Calculated properties

Sr2AsCl in R-3m by HSE12 → theoretical band gap 2.3 eV
CaGeI4 in C2/m by rVV10 → effective mass of electrons 0.36 m_e
GaAl3O4 in P1 by B3LYP → theoretical band gap 4.0 eV
CsBrF6 in R-3m by SG4 (remark: without LO-TO splitting) → highest optical phonon frequency at Γ 548 cm-1 [experiment: CsBrF6 (R-3): highest zone-centre phonon = 562 cm⁻¹ (powder, Raman)]
Ca5TeSe4 in Immm by MACE-MPA-0 (machine-learned potential) → modulus of rigidity (Hill average) 30.14 GPa, isotropic Young's modulus in the Voigt–Reuss–Hill (VRH) scheme 73.99 GPa, ν_VRH 0.228, polycrystalline longitudinal sound velocity 4.716 km/s, speed of sound (shear waves, polycrystal) 2.800 km/s, Θ_D (elastic) 304.7 K
IrCsTe2 in R-3m, uniaxial strain ∥ [0001]: +2.25% by PET-OMat-S+D3(BJ) (machine-learned potential) → volume 31 A^3/atom
AuPS2 in Pm, +2% biaxial strain in the (100) plane by DD-r²SCANH → theoretical minimum direct band gap 1.832 eV
W in Pm-3n, +1.5% biaxial strain in the (001) plane, other dimensions held by HSE06 → lowest zone-center optical phonon frequency (negative if imaginary) 92.66 cm-1
V2O in P-3m1 by LDA → volume 10 A^3/atom
Sn5GeSi3C in Cm, -4.5% biaxial strain parallel to (001), zero out-of-plane strain by SOGGA → average DOS within approximately ±0.2 eV of the Fermi level 0.078 states/eV per atom, E(ε) − E(0) 54.23 meV per atom, average in-plane stress (tensile positive) -8.581 GPa
high-pressure orthorhombic FeP4 by PBEsol+DMFT → max. long-lived d moment (PM state) 0.051 Bohr magnetons, maximum instantaneous local moment of a d shell 1.496 Bohr magnetons
SrAg2S2 in I4/mmm by PBEsol (remark: doubtful) → orientationally averaged electronic relative permittivity ε_r,∞ 9.096, static refractive index n(0) averaged over directions 3.016
Sr2H4SeS3 in Cm, uniaxial strain ∥ [001]: -1% by r²SCAN+D3(BJ) → theoretical minimum direct band gap 3.852 eV
MgCs2I2Cl2 in I4/mmm by HISS → theoretical minimum direct band gap 5.058 eV
La2Mg3Ba in P4/mmm, uniaxial strain ∥ [110]: -1.5% by PET-OMAD-S (machine-learned potential) → volume 33 A^3/atom
AlIn3PSb3 in R3m, with the lattice vectors of Ga3AlPSb3 by HSE06 (remark: doubtful) → theoretical minimum direct band gap 0.249 eV
K4H3F in I4/mmm, under an applied pressure of 1.5 GPa by r2SCAN (remark: without LO-TO splitting) → highest optical phonon frequency at Γ 705 cm-1
KLaPbSeTe2 in Cmcm by MACE-MPA-0 (machine-learned potential) → volume 38 A^3/atom
RhY2Si2 in P4/mbm by r2SCAN → formation energy from the elements -1.0 eV per atom
Hg3MgS2Se2 in R3m by PBEsol → average DOS within approximately ±0.2 eV of the Fermi level 0.410 states/eV per atom
MgPb2S3 in Immm by HSE06 → theoretical minimum direct band gap 1.901 eV
1T-NbSe2 by LDA → average DOS within approximately ±0.4 eV of the Fermi level 0.561 states/eV per atom
OsNaF6 in R-3m by HSE12 → net spin moment 0.4 μB/atom
GaIn3AsPSb2 in Cm, -1% equibiaxial strain in (001) by PBEsol → E(ε) − E(0) 1.623 meV per atom, average in-plane stress (tensile positive) -0.904 GPa
WSnPtS6 in Cm by HSE06 (remark: doubtful: it includes the strain energy of another functional's geometry) → formation energy from the elements -0.4 eV per atom
BiNa2KBr6 in R3, +1.6% equibiaxial strain in (0001) by r2SCAN → theoretical band gap 4.0 eV
CsPb2F5 in I4/mmm by PBEsol → effective mass of electrons 0.42 m_e
CoReB2 in Amm2 by r2SCAN → lowest zone-center optical phonon frequency (negative if imaginary) 132.1 cm-1
orthorhombic SnSe in Pnma by RPA@r²SCAN → formation energy from the elements -0.5 eV per atom [experiment: formation enthalpy = -88.7 kJ/mol (298.15 K)]
Ag8AuCu3 in C2/m by r²SCAN+D3(BJ)+SOC (remark: doubtful: the cell and its end members may not have kept one structure) → ΔE_mix vs. Immm AuAg2 and Immm CuAg2 21.69 meV per atom
W6Ti in R-3m by HSE06 → bulk modulus 293 GPa
In4PAsSb2 in Amm2 by HSE06 → bulk modulus 52 GPa